First-principles data

With SevenNet-0 (machine-learned potential), we obtain for triclinic Lu$_{2}$ScAgO$_{6}$ (space group P$\bar{1}$) a cell volume per atom of 12.5 Å^3/atom.
Calculations on tetragonal LiAsO$_{2}$ (space group P4/nmm) with mBEEF yield a cell volume per atom of 11.4 Å^3/atom.
With DFT-PBEsol, we obtain for cubic MnHg$_{3}$Se$_{4}$ (space group P$\bar{4}$3m) (moments aligned ferromagnetically) a cell volume per atom of 27.6 Å^3/atom.
With hybrid DFT (HSE06), we obtain for LuZnSn2 (space group P4/nmm) a cell volume per atom of 22.6 Å^3/atom.
Calculations on LuTe (space group P-6m2) with OFR2 yield a cell volume per atom of 26.8 Å^3/atom. Measurements on LuTe (Fm-3m) find a volume of 26.48 Å³/atom (diffraction).
Calculations on rhombohedral Ba$_{2}$N (space group R$\bar{3}$m) with vdW-DF3-opt2 yield a cell volume per atom of 34.0 Å^3/atom. Experiment gives it a volume of 35.03 Å³/atom (293 K, diffraction).
Calculations on Mn2TiS4 (space group Cm) (-0.8% biaxial strain in the (001) plane) with DFT-PBEsol yield a cell volume per atom of 13.9 Å^3/atom.
Calculations on monoclinic NiAgCu$_{2}$ (space group P2/m) with EAM (force field) yield a cell volume per atom of 13.3 Å^3/atom.
With OFR2, we obtain for NiAs-type TiTe a cell volume per atom of 20.8 Å^3/atom. In the lab, it shows a volume of 20.34 Å³/atom (diffraction).
Calculations on tetragonal ScAu$_{2}$Ga$_{7}$ (space group I4/mmm) with SevenNet-0 (machine-learned potential) yield a cell volume per atom of 18.9 Å^3/atom.
With rigid-ion Morse (force field), we obtain for monoclinic ordered Mg$_{0.5}$Zn$_{0.5}$O (space group C2/m) a cell volume per atom of 9.3 Å^3/atom.
With vdW-DF3-opt2, we obtain for trigonal Sn$_{2}$ZrS$_{4}$Te$_{2}$ (space group P$\bar{3}$m1) a cell volume per atom of 25.5 Å^3/atom.